First-principles data

compound; space group; theory; remark; heat of formation [eV/atom]; experiment
RuZrCa2O6; Fm-3m, cubic; GGA-PBEsol; -; -2.53; -
BaAlGaO3F2; P-62c; SevenNet-l3i5 (machine-learned potential); -; -2.90; -
HfTi7Si8; Cm; PET-OMat-S (machine-learned potential); -; -0.77; -
In8TeS3Se4; P3m1, trigonal; r2SCAN+D3(BJ); -; -0.65; -
Hg2Mg2Se3Te; Pm, monoclinic; GGA-PBEsol; -; -0.64; -
ZrRuN2; P-3m1; r²SCAN; -; -0.52; -
NaCsSeO4; P-3m1, trigonal; GGA-PBEsol; -; -1.35; -
Al2GaAsSb2; P3m1, trigonal; r²SCAN; -; -0.34; -
Ti2FeMgO6; P1, triclinic; PBE+U; -; -3.06; -
Hf2LaNaO6; P4/mmm, tetragonal; r²SCAN; -; -3.60; -
PtGe3SeSTe2; Pm, monoclinic; PET-OMat-S (machine-learned potential); -; -0.07; -
HfSiN2; P-6m2, hexagonal; PET-OMat-S (machine-learned potential); -; -0.42; -
TaYSe2Te2; P-6m2, hexagonal; PBE+D3(BJ); -; -0.72; -
SrZrO3 (strontium zirconium oxide); Imma, orthorhombic; GGA-PBEsol; -; -3.41; SrZrO3 (Pnma): formation enthalpy -1767.3 kJ/mol (298 K)
L11 PtCo; -; r²SCAN; doubtful: it includes the strain energy of another functional's geometry; -0.06; PtCo (P4/mmm): formation enthalpy -25 kJ/mol (thermochemical compilation)
GaAlO3; R3c, rhombohedral; GGA-PBEsol; -; -2.55; -
Zr5C2N3; R-3m, rhombohedral; GGA-PBE; doubtful: it includes the strain energy of another functional's geometry; -1.43; -
SnCd2SiO6; R3, rhombohedral; GGA-PBE; -; -1.65; -
GaInAsBi; R3m, rhombohedral; PET-MAD-S 1.6 (machine-learned potential); -; -0.21; -
PbSi6C7; R3m, rhombohedral; GGA-PBEsol; -; 0.11; -
Nb7TiN8; P2/m, monoclinic; GGA-PBE; doubtful: it includes the strain energy of another functional's geometry; -1.08; -
Cd2Hg2ZnTe5; R3m; r²SCAN; -; -0.40; -
NbCrTe4; Cmmm, orthorhombic; GGA-PBEsol; -; -0.11; -
Sr2InPO6; Fm-3m; r²SCAN; doubtful: it includes the strain energy of another functional's geometry; -2.55; -